{"formula": "RbH", "sg": "Fm-3m", "case": "on the lattice of CsH", "xc": "DFT-PBE", "theoretical band gap [eV]": 2.94, "expt.": "unstrained RbH (Fm-3m): optical gap = 4.91 eV (at an unstated temperature, by optical transmission)"}
{"formula": "ZnSnN2", "sg": "Pca21", "xc": "PET-OMat-S (machine-learned potential)", "energy difference ΔE with respect to the Pna21 ordered configuration [meV per atom]": 70.01}